First-principles data

crystal & space group & system & functional & remark & result & expt. \\
\hline
ordered Ta$_{0.25}$Nb$_{0.75}$Fe$_2$ & R3m, rhombohedral & no spin & r²SCAN & - & lattice constant a 4.729 Å; lattice constant c 23.15 Å; density 10.07 g/cm³; mean distance to the nearest neighbour 2.496 Å & - \\
O2 Si1 & P6$_3$22, hexagonal & -2.4% uniaxial strain along [11-20] & TASK & - & electron effective mass 0.58 m_e & O2 Si1 (amorphous): electron mass = 0.5 m_e (film, tunnelling effective mass, thermally grown thin oxide, Fowler-Nordheim tunnelling) \\
CrIr7 & Fm-3m & -1.5% biaxial strain in the (111) plane & PBEsol+SOC & - & calculated band gap 0.00 eV & - \\
Cd2 Mg3 S6 Zn1 & P3m1, trigonal & - & GGA-PBEsol & - & lowest optical phonon at the zone centre (negative if imaginary) 30.28 cm⁻¹; mean electronic relative permittivity 5.072; long-wavelength refractive index (mean over directions) 2.252 & - \\
CrFe4Rh & F-43m & +0.75% biaxial strain in the (001) plane & r²SCAN & - & magnetic moment 2.55 μB/atom & - \\
Ag1 Sb1 Te1 & Pnma, orthorhombic & - & r²SCAN & - & density 5.945 g/cm³; mean distance to the nearest neighbour 2.764 Å; lattice constant a 13.38 Å; lattice constant b 4.590 Å; lattice constant c 6.498 Å; mean distance from the Te site to its 4 nearest neighbours 2.777 Å & - \\
NbSn3S2Se6 & P3m1 & - & rev-vdW-DF2 & - & volume 24.4 Å³/atom & - \\
Al1 Br6 Mg1 & Fm$\bar{3}$m, cubic & - & r2SCAN-L & - & formation energy -1.06 eV/atom & - \\
C6H14N4O4Se2 & P-1 & - & rVV10 & - & bulk modulus 13 GPa & - \\
Al1 Ga2 Sb3 & Cm, monoclinic & - & PBEsol+D3 & doubtful: it includes the strain energy of another functional's geometry & formation energy -0.11 eV/atom & - \\
Cd1 Cu1 O4 Zn2 & P2/m, monoclinic & at 12 GPa & PET-MAD-S 1.6 (machine-learned potential) & - & volume 9.9 Å³/atom & - \\
S2 Se4 Ti2 W1 & P3m1, trigonal & - & SOGGA11 & doubtful: it includes the strain energy of another functional's geometry & formation energy -0.87 eV/atom & - \\
SrNiPdSn & P-6m2 & - & GGA-PBEsol & - & formation energy -0.51 eV/atom & - \\
Ge1 Ti1 Zr1 & P$\bar{6}$2m, hexagonal & at 15 GPa & DFT-LDA & - & density of states within about 0.2 eV of the Fermi level 0.677 states/eV per atom & - \\
Ni2 Y2 Zn1 & Immm, orthorhombic & +0.75% shear strain between [100] and [010] & r²SCAN & - & density of states within about 0.2 eV of the Fermi level 0.629 states/eV per atom; energy relative to the unstrained cell 0.167 meV/atom; shear stress 0.393 GPa & - \\
C$_7$H$_5$AtO$_2$ & P2$_1$, monoclinic & - & r2SCAN+rVV10 & doubtful & electron effective mass 3.94 m_e & - \\
Mn1 Sb1 Zr1 & P4/nmm, tetragonal & - & r²SCAN & - & formation energy -0.28 eV/atom & - \\
C$_6$H$_2$Br$_2$N$_2$O & P2$_1$2$_1$2$_1$, orthorhombic & at 4 GPa & GW (G0W0 from PBEsol) & - & calculated smallest direct gap 3.521 eV & - \\
Mo1 Se2 & P$\bar{6}$m2, hexagonal & at 2 GPa & HSE06+D3 & - & calculated band gap 1.33 eV & Mo1 Se2 (2H, P63/mmc) at ambient pressure: band gap = 1.1 eV (bulk, indirect) \\
kesterite-type Cu$_2$ZnSnS$_4$ & - & - & GGA-PBEsol & - & volume 19.4 Å³/atom & volume = 20.02 Å³/atom (293 K, diffraction) \\
MnRh2Ge4 & P4/mmm & - & SevenNet-l3i5 (machine-learned potential) & - & shear modulus (Hill average) 13.93 GPa; Young's modulus (Hill average) 39.75 GPa; elastic constant C11 127.9 GPa; elastic constant C12 71.39 GPa; elastic constant C13 82.63 GPa; elastic constant C33 97.33 GPa & - \\
Co3 Fe4 Pt1 & I4/mmm, tetragonal & - & PBEsol+DMFT & - & largest lasting moment of a d shell in the paramagnet 2.224 μB; largest instantaneous moment of a d shell 2.583 μB & - \\
Ag3 Rh1 Sr4 & R$\bar{3}$m, rhombohedral & - & HISS & - & bulk modulus 32 GPa & - \\
Ti5Co6Cu & Immm & +3% uniaxial strain along [001], other dimensions held & MACE-MPA-0 (machine-learned potential) & - & energy relative to the unstrained cell 9.019 meV/atom; uniaxial stress, positive in tension 7.301 GPa & - \\
Ag1 Ga1 Se4 Sn1 & Imma, orthorhombic & - & PET-OMat-S (machine-learned potential) & - & bulk modulus 53 GPa & - \\
La2 O2 Y1 & I4/mmm, tetragonal & +3.6% uniaxial strain along [100] & MS-PBEl & - & density of states within about 0.2 eV of the Fermi level 1.121 states/eV per atom & - \\
LaGaN2 & P3121 & - & r²SCAN & - & volume 15.2 Å³/atom & - \\
SrCF & C2/m & -1.5% biaxial strain in the (001) plane & r²SCAN & - & volume 17.4 Å³/atom & - \\
Ge1 Se4 Ta2 & C2/m, monoclinic & - & GGA-PBEsol & - & volume 20.9 Å³/atom & - \\
Hf3 Rh4 Si4 Ti1 & Pm, monoclinic & - & HSE & - & density of states within about 0.4 eV of the Fermi level 0.502 states/eV per atom & - \\
Al1 Sn1 Ta4 & I422, tetragonal & - & r²SCAN & - & density of states within about 0.2 eV of the Fermi level 0.649 states/eV per atom; shear modulus (Hill average) 83.11 GPa; Young's modulus (Hill average) 216.8 GPa; elastic constant C11 267.8 GPa; elastic constant C12 180.5 GPa; elastic constant C13 116.0 GPa & - \\
Hf5 Ni4 Rh1 & P4/mmm, tetragonal & - & r2SCAN-L & - & density of states within about 0.2 eV of the Fermi level 0.864 states/eV per atom & - \\